Computed values

According to MACE-MPA-0+D3(BJ) (machine-learned potential), GaInN4Y2 (R3m) (remark: without LO-TO splitting) has a highest zone-center phonon of 541 cm-1.

At the LDA level, layered Li2MnO3 (C2/m) ((001) biaxial strain, ε = -1.5%) shows a lattice constant a of 4.760 Å, a lattice constant b of 8.231 Å, a lattice constant c of 4.926 Å, a density of 4.251 g/cm³, a mean distance to the nearest neighbour of 1.907 Å and a shortest distance from O to its first shell of neighbours of 1.867 Å. In the lab, Li2MnO3 (C2/m) shows a = 4.938, b = 8.542, c = 5.032 Å (synchrotron powder XRD, on the paper's own axes). In the lab, unstrained Li2MnO3 (monoclinic, C2/m) shows a density of 3.9 g/cm³.

At the GGA-PBEsol level, GeO8SiZn4 (I-4) (ε_[100] = +1.5%, uniaxial) shows a volume of 11.8 Å³/atom.

According to PET-MAD-S 1.6 (machine-learned potential), In7P6As (Cm) has a volume of 26.1 Å³/atom.

According to GGA-PBEsol, AsGa (ε_biax = -2.4% in the (001) plane, all other strains zero) has an electron effective mass of 0.03 m_e. When unstrained AsGa (zinc blende, F-43m) is measured, the electron mass is 0.067 m_e (literature value).

According to GFN1-xTB (tight binding), Cu ((110) biaxial strain, ε = +3%) has an energy relative to the unstrained cell of 6.330 meV/atom and a mean in-plane stress, positive in tension of 2.680 GPa.

According to GGA-PBE, MnZnSe2 (P3m1) (-2.4% biaxial strain in the (11-20) plane) has a magnetic moment of 1.25 μB/atom.

At the revPBE level, VMoO5 (I4mm) shows a density of states within about 0.2 eV of the Fermi level of 0.306 states/eV per atom.

At the GGA-PBEsol level, Cd2Ta (Cmmm) shows a density of states within about 0.2 eV of the Fermi level of 0.404 states/eV per atom.

According to GGA-PBEsol, O5Sb2 (P21/c) ((100) biaxial strain, ε = +0.8%) has a volume of 11.7 Å³/atom. Measurements on unstrained O5Sb2 (C2/c) find a volume of 11.37 Å³/atom (diffraction).

At the PBE+D3(BJ) level, CuSe2Tl (I-42d) ((001) biaxial strain, ε = +1.5%) shows an energy relative to the unstrained cell of 1.799 meV/atom and a mean in-plane stress, positive in tension of 0.680 GPa.

According to MACE-MPA-0 (machine-learned potential), Cu3Au-type Ni3Pt has a shear modulus (Hill average) of 92.86 GPa, a Young's modulus (Hill average) of 243.2 GPa, an elastic constant C11 of 292.2 GPa, an elastic constant C12 of 172.9 GPa, an elastic constant C44 of 124.9 GPa and a Poisson's ratio (Hill average) of 0.309.

According to GFN1-xTB (tight binding), GeSi2 (P3m1) (ε_[0001] = -1%, uniaxial) has a volume of 22.6 Å³/atom.

According to r²SCAN, GdScO3 (Pnma) (+1.6% uniaxial strain along [010]) has a hole mass (harmonic mean over directions) of 1.022 m_e and a largest spin moment on one atom of 6.755 μB.

According to SevenNet-0 (machine-learned potential), NiFe (Fmmm) has a volume of 11.3 Å³/atom. In the lab, NiFe (P4/mmm) shows a volume of 11.49 Å³/atom (diffraction).

According to GGA-PBEsol, NbO8Ta2V (Cmm2) ((001) biaxial strain, ε = +2%) (remark: doubtful) has an energy relative to the unstrained cell of 9.739 meV/atom.

At the non-SCC DFTB (tight binding) level, wurtzite BN (ε_biax = +2.4% in the (0001) plane, all other strains zero) (remark: without LO-TO splitting) shows a highest zone-center phonon of 926 cm-1. When unstrained BN (hexagonal, AA' stacking, P63/mmc) is measured, the highest zone-centre phonon is 1366 cm⁻¹ (Raman spectroscopy).

At the MACE-MPA-0 (machine-learned potential) level, rutile HfO2 shows an energy relative to the fluorite structure of -51.99 meV/atom.

At the r²SCAN level, HgS (P63mc) (P63mc (form 1) before relaxation) shows a lattice constant a of 4.200 Å, a lattice constant c of 13.71 Å, a density of 7.377 g/cm³, a mean distance to the nearest neighbour of 2.570 Å and a shortest distance from Hg to another atom of 2.570 Å. In the lab, HgS (phase not stated) shows a density of 8.1 g/cm³.

According to GGA-PBEsol, AgInSn (F-43m) (remark: without LO-TO splitting) has a highest zone-center phonon of 132 cm-1.

At the GGA-PBEsol level, CdTe2Zn (P3m1) shows a volume of 30.7 Å³/atom.

At the PET-OMAD-S (machine-learned potential) level, Sn3GeO8 (Cmmm) (+2% uniaxial strain along [010]) shows an energy relative to the unstrained cell of 4.864 meV/atom and a uniaxial stress, positive in tension of 6.584 GPa.

At the PET-MAD-S 1.6 (machine-learned potential) level, α-rhombohedral B ((10-10) biaxial strain, ε = -2.4%) shows a volume of 6.8 Å³/atom. When unstrained B (R-3m) is measured, the volume is 7.32 Å³/atom (diffraction).

According to LDA, HgZnSeTe (Pmm2) (remark: without LO-TO splitting) has a highest zone-center phonon of 202 cm-1.